[GGA-PBE] tetragonal Rh2CoSb: net magnetic moment μ = 0.52 μB/atom [expt.: saturation moment per atom = 0.65 μB (tetragonal D0_22 Heusler, single crystal, 2 K, magnetometry)]
[GGA-PBE] B1 K1 O1 S1 (C2, #5): net magnetic moment μ = 0.00 μB/atom
[r²SCAN] HfInB (P-3m1): net magnetic moment μ = 0.00 μB/atom
[r²SCAN] Co1 Li1 Na2 O4 (P-1, #2) (remark: the magnetic order is undecided): net magnetic moment μ = 0.25 μB/atom
[r²SCAN] Mg3 N1 Sb1 (P63/mmc, #194): net magnetic moment μ = 0.00 μB/atom
[r²SCAN+rVV10] Be1 Mo1 N4 Zn2 (Pc, #7): net magnetic moment μ = 0.00 μB/atom
[r²SCAN+rVV10] Br2 Cl2 Cs2 Sr1 (I212121, #24): net magnetic moment μ = 0.00 μB/atom
[GGA-PBEsol] As2 Cu1 Mg2 (P3m1, #156): net magnetic moment μ = 0.00 μB/atom